With PET-OMat-S (machine-learned potential), we obtain for HfTiIr2 (Imma) an isotropic shear modulus μ (Hill approximation) of 53.16 GPa, a Young's modulus E in the Hill approximation of 146.2 GPa, a max. Γ phonon freq. (computed cell) of 243.1 cm-1, an E_mix (ref. TiIr and HfIr, both Cmmm) of 18.38 meV atom⁻¹, a ν_H of 0.375 and a polycrystalline longitudinal sound velocity of 4.142 km s⁻¹.

With PET-OMat-S (machine-learned potential), we obtain for rhombohedral ZnIn4P4Se (R3m) a lowest Γ-point phonon frequency excluding acoustic modes (imaginary reported as negative) of 35.85 cm-1.

With HSE06, we obtain for BaRh (P63/mmc) a lowest Γ-point phonon frequency excluding acoustic modes (imaginary reported as negative) of 35.54 cm-1.

Calculations on cubic GaNbF6 (Fm-3m) with evGW0@PBEsol yield a theoretical E_g of 8.3 eV.

Calculations on hexagonal NbRuSi (P-6m2) with PBEsol yield an average volume per atom of 15 A^3/atom.

With r2SCAN, we obtain for hexagonal Sr2In2PAs (P-6m2) a formation energy from the elements of -0.6 eV atom⁻¹.

With LDA, we obtain for cubic tungsten dioxide (Fm-3m) an average volume per atom of 9 A^3/atom. When WO2 (P21/c) is measured, the volume is 11.09 Å³/atom (diffraction).

With r2SCAN, we obtain for Nb5VMo2 (C2) (-4.5% uniaxial strain along [100]) a D(E) averaged from about 0.2 eV below to about 0.2 eV above E_F of 0.900 states/eV per atom, an E(ε) − E(0) of 13.09 meV atom⁻¹ and a uniaxial stress σ (positive in tension) of -7.579 GPa.

With PET-OMat-S (machine-learned potential), we obtain for orthorhombic cesium germanium bromide (Pnma) (remark: without LO-TO splitting) a top zone-centre optical mode of 191 cm-1. In the lab, CsGeBr3 (R3m) shows a highest zone-centre phonon of 160 cm⁻¹ (powder, unpolarised Raman).

With r2SCAN, we obtain for orthorhombic FrHO (Cmc21) (remark: without LO-TO splitting) a top zone-centre optical mode of 3639 cm-1.

With PBEsol, we obtain for LaScSe2 (P4/mmm) (on the lattice of YScSe2) a basal-plane resistivity scaling figure of merit (ρ_0λ) of 10.33 10⁻¹⁶ Ω m² and a ρλ figure of merit for c-axis transport of 10.17 10⁻¹⁶ Ω m².

With vdW-DF3-opt1, we obtain for Ti2CuPdGa2 (P-6m2) a D(E) averaged from about 0.2 eV below to about 0.2 eV above E_F of 0.759 states/eV per atom.

Calculations on hexagonal KSrCO3F (P-6m2) (under biaxial strain of -2% in the (0001) plane) with LDA yield an E(ε) − E(0) of 6.470 meV atom⁻¹ and a direction-averaged in-plane stress σ_ip (positive for tension) of -3.677 GPa.

With r2SCAN, we obtain for orthorhombic Nb5Pd (Cmmm) (under biaxial strain of +2% in the (010) plane) a lowest Γ-point phonon frequency excluding acoustic modes (imaginary reported as negative) of 97.67 cm-1.

With PBEsol, we obtain for Ag2ZnSnSTe3 (Cm) an average volume per atom of 29 A^3/atom.

With r2SCAN, we obtain for monoclinic SiGe (P21) an average volume per atom of 20 A^3/atom.